When Pb2Ni2BaO7 [I4/mmm] is calculated with PBEsol (remark: not the ground state), the V/N is 13.3 A^3/atom.
When BaIrNiCu [R3m] is calculated with LDA, the E_form is -0.08 eV per atom.
We ran HSE06 on Co2Rh3Ca2B4 [Fmmm] and found that its calculated bandgap energy is 0.00 eV.
When SnRuIrTi [I-4m2] is calculated with HISS, the calculated bandgap energy is 0.00 eV.
When Co7Ag [P4/mmm] is calculated with r2SCAN (remark: doubtful: two programs disagree under PBEsol), the electronic DOS in a window of about ±0.2 eV centered on the Fermi energy is 0.714 states/eV per atom and the degree of spin polarisation around EF is -66.67 %.
We ran PET-MAD-S 1.6+D3(BJ) (machine-learned potential) on Ga3AlSe4Te2 [Cm] and found that its E_form is -0.64 eV per atom.
When SnSc2O5 [Cmc21] is calculated with r2SCAN, the orientationally averaged effective hole mass (harmonic average) is 4.502 m0.
When Pt3Mo [Pmmn] (+1.6% biaxial strain in the (100) plane, other dimensions held) is calculated with PBEsol, the electronic DOS in a window of about ±0.2 eV centered on the Fermi energy is 0.754 states/eV per atom, the strain energy Es is 16.03 meV per atom and the mean in-plane stress (negative in compression) is 10.13 GPa.
We ran LDA on GaInLu2N4 [Amm2] (remark: without LO-TO splitting) and found that its highest Γ-point phonon frequency is 623 cm-1.
We ran r2SCAN on In3ZrHf2 [Cmmm] and found that its E_form is -0.32 eV per atom.
We ran HISS+SOC on Ga3B2As5 [R3m] and found that its calculated direct band gap is 0.945 eV.
When YGe3 [Cmcm] (+2% uniaxial strain along [010], other dimensions held) is calculated with PBEsol, the frequency of the lowest Γ-point optical mode (negative values denote imaginary frequencies) is 60.14 cm-1.
We ran OFR2 on RhKTe2 [P-3m1] and found that its calculated direct band gap is 0.996 eV.
When PtCo4Ti [F-43m] is calculated with LDA, the magnetic moment is 0.88 μB/atom.
We ran r2SCAN on Na2SnF6 [P-31m] (on the lattice of Na2TiF6) (remark: without LO-TO splitting) and found that its highest Γ-point phonon frequency is 593 cm-1.
We ran PET-OMat-S (machine-learned potential) on In4P3Sb [I-42m] and found that its Voigt–Reuss–Hill shear modulus is 28.24 GPa, its E_VRH is 71.55 GPa, its elastic modulus C11 is 76.81 GPa, its elastic modulus C12 is 38.77 GPa, its elastic modulus C13 is 38.75 GPa and its elastic modulus C33 is 74.03 GPa.
We ran r2SCAN+rVV10 on Ti3S2Se3Te [P3m1] and found that its bulk modulus K is 37 GPa.
We ran PBEsol on triclinic CaGe2O5 and found that its V/N is 11.4 A^3/atom. Experimentally, it has a volume of 11.35 Å³/atom (diffraction).
We ran optB88-vdW on SiSe2 [P63mc] and found that its V/N is 22.2 A^3/atom. Measurements on SiSe2 (Ibam) find a volume of 28.28 Å³/atom (diffraction).
When Mo2WNb [Imm2] is calculated with r2SCAN, the electronic DOS in a window of about ±0.2 eV centered on the Fermi energy is 0.436 states/eV per atom, the average vF is 7.617 10⁵ m/s, the Drude ħω_p (rms average over x, y and z) is 7.366 eV and the ⟨ρλ⟩ (orientational average) is 8.349 10⁻¹⁶ Ω m².
We ran vdW-DF3-opt1 on AlInSb2 [R3m] (+1.6% uniaxial strain along [11-20], other dimensions held) (remark: doubtful: the gap is so narrow that the bands may be crossed or inverted) and found that its calculated direct band gap is 0.077 eV.
We ran HSE06+D3(BJ) on 1T-TiS2 (+1% uniaxial strain along [11-20]) and found that its V/N is 18.0 A^3/atom. As measured, unstrained TiS2 (P-3m1) has a volume of 18.96 Å³/atom (diffraction).
We ran HSE06 on FeCu3 [P4/mmm] and found that its calculated bandgap energy is 0.00 eV.
When ZnTiSc2C [P4/mmm] is calculated with r2SCAN, the E_form is -0.55 eV per atom.
When ZnLiAgTe2 [P3m1] is calculated with r2SCAN (remark: doubtful), the εs is 17.4.
We ran PET-MAD-S 1.6 (machine-learned potential) on InCuAgY [F-43m] and found that its V/N is 19.7 A^3/atom.
We ran PBEsol on Sn2Rh3Ba [P6/mmm] and found that its Voigt–Reuss–Hill shear modulus is 64.24 GPa, its E_VRH is 163.2 GPa, its elastic modulus C11 is 177.0 GPa, its elastic modulus C12 is 52.17 GPa, its elastic modulus C13 is 98.96 GPa and its elastic modulus C33 is 258.3 GPa.
We ran r2SCAN on AlGaSb2O8 [P2] and found that its E_form is -2.04 eV per atom.
We ran PBEsol on RbSrCaO6I [R3] and found that its E_form is -1.82 eV per atom.
When NiAs-type AlAs [P63/mmc] (+1.2% biaxial strain in the (0001) plane) is calculated with PBEsol, the electronic DOS in a window of about ±0.2 eV centered on the Fermi energy is 0.184 states/eV per atom, the average vF is 7.148 10⁵ m/s, the strain energy Es is 1.758 meV per atom and the mean in-plane stress (negative in compression) is 1.575 GPa.
When ReTiB2 [Amm2] is calculated with HSE06, the E_form is -0.82 eV per atom.
When InRhIrHf [I-4m2] is calculated with r2SCAN-L, the V/N is 17.0 A^3/atom.